CoAl2 [P-3m1], FM ordering | DFT (LDA) | energy of formation: -0.25 eV/atom
WMoSe4 [P-6m2] | GFN1-xTB (tight binding) | theoretical band gap: 1.10 eV; vs expt.: Mo0.5W0.5Se2 (monolayer, P63/mmc): optical gap = 1.57 eV (monolayer, 300 K, photoluminescence)
CuBi [R-3m] | DFT (LDA) | volume: 20.5 Å³/atom
Ga2AlPSb2 [Imm2] | DFT (LDA) (remark: doubtful: the gap is so narrow that the bands may be inverted) | hole mass (harmonic mean over directions): 0.096 m_e